Q: What does r2SCAN+D3(BJ) give for GeBiTe3 (space group R-3)?
A: The calculated Eg^dir is 0.652 eV.

Task: estimate the PBEsol result for Nb2WO8 (space group Cm).
Answer: calculated Eg^dir 2.253 eV

When HfO2 (monoclinic, P21/c) at ambient pressure is measured, the smallest direct gap is 5.61 eV (powder, 300 K, diffuse reflectance).
Task: estimate the M06-SX result for HfO2 (space group P42/nmc) (at 7.5 GPa).
Answer: calculated Eg^dir 6.917 eV

Q: What does rVV10 give for Sn2O3 (space group P21/c) (-2.25% biaxial strain in the (001) plane, other dimensions held)?
A: The calculated Eg^dir is 1.472 eV.

Task: estimate the B3PW91 result for HgGa4Sb4Te (space group R3m) (-2% uniaxial strain along [11-20]) (remark: doubtful: differences from other cells or methods may come from unequal k-meshes, smearings or other settings).
Answer: calculated Eg^dir 0.729 eV

Q: What does r2SCAN give for Al4As3Sb (space group Pmm2) (at 4.5 GPa)?
A: The calculated Eg^dir is 1.096 eV.

In experiments on MgTe (F-43m), the band gap is 3.6 eV.
Q: What does DD-RSH-CAM give for MgTe (space group P-3m1)?
A: The calculated Eg^dir is 3.052 eV.

Q: What does evGW0@r2SCAN give for TiSi2C3 (space group P3m1)?
A: The calculated Eg^dir is 2.000 eV.

Experiment gives unstrained CuGaTe2 (chalcopyrite, I-42d) a band gap of 1.23 eV.
Task: estimate the HISS+SOC result for chalcopyrite CuGaTe2 (+2% uniaxial strain along [100]).
Answer: calculated Eg^dir 1.507 eV, strain energy per atom 1.763 meV atom⁻¹ and uniaxial stress (tension positive) 1.050 GPa

Q: What does HSE06 give for NbGaF6 (space group R-3)?
A: The calculated Eg^dir is 4.365 eV.

Task: estimate the SCAN result for Mg2Zn2SSe3 (space group P3m1).
Answer: calculated Eg^dir 2.136 eV

Experimentally, BaO (NaCl type, Fm-3m) has a smallest direct gap of 3.98 eV (single crystal, 2 K, direct gap at X point).
Q: What does BLYP give for NiAs-type BaO (space group P63/mmc) (started as P63/mmc)?
A: The calculated Eg^dir is 2.627 eV.